Simulation summary

With GGA-PBE, we obtain for Zn17Lu2 (#166) a formation energy of -0.20 eV per atom. Calculations on TaW4C5 (Amm2) with r2SCAN+rVV10 yield a formation energy of -0.21 eV per atom. With HSE, we obtain for RbAsF6 (#148) a formation energy of -2.56 eV per atom. With r²SCAN, we obtain for Ni4Zr3Ge2Te2 (#121) a formation energy of -0.68 eV per atom. With r²SCAN, we obtain for Eu2O3 (#167) a formation energy of -3.06 eV per atom. In experiments on Eu2O3 (cubic D5_3, Ia-3), the formation enthalpy is -1662.7 kJ/mol (298.15 K). With HSEsol, we obtain for Zr3Te2S2Cl4 (#10) a formation energy of -1.63 eV per atom. With r2SCAN+rVV10, we obtain for Tl2OHCl (#11) a formation energy of -1.00 eV per atom. With GGA-PBE, we obtain for MnCs5OS3 (#2) a formation energy of -1.08 eV per atom. Calculations on Be2Ti5B4 (#65) with r²SCAN yield a formation energy of -0.61 eV per atom. Calculations on claudetite (As2O3) with r2SCAN+rVV10 yield a formation energy of -1.30 eV per atom. Measurements on it find a formation enthalpy of -654.7 kJ/mol, or -1.357 eV/atom (298.15 K, critical compilation of thermochemical measurements). Calculations on PdFe2Si (#216) with r²SCAN yield a formation energy of -0.23 eV per atom. Calculations on FeMnF5 (#150) with r2SCAN+U yield a formation energy of -2.68 eV per atom. With GGA-PBE, we obtain for SnNa4O3 (#2) a formation energy of -1.37 eV per atom. Calculations on LiAsTe2 (#9) with r²SCAN yield a formation energy of -0.42 eV per atom. Calculations on LiCu2As2 (C2/m) with r2SCAN+rVV10 yield a formation energy of -0.24 eV per atom. Calculations on Pt5CrAs (#123) with GGA-PBE yield a formation energy of -0.23 eV per atom. With r²SCAN, we obtain for Cr3GaZn2Se8 (#166) a formation energy of -0.81 eV per atom. Calculations on Bi2RbBrF6 (#12) with r2SCAN+rVV10 yield a formation energy of -2.52 eV per atom. With HSEsol, we obtain for Cd2HgK3Sb3 (#189) a formation energy of -0.42 eV per atom. Calculations on CaZrAsN (P4/nmm) with r²SCAN yield a formation energy of -0.97 eV per atom. Calculations on BeCN2H(NH2) (Cc) with GGA-PBE yield a formation energy of -0.39 eV per atom. With r2SCAN+U, we obtain for Fe8Si3O16 (Cm) a formation energy of -2.06 eV per atom. With r²SCAN, we obtain for Bi3O3(BO3) (R-3) a formation energy of -1.59 eV per atom. Calculations on VMnSe2 (#58) with r²SCAN yield a formation energy of -0.98 eV per atom.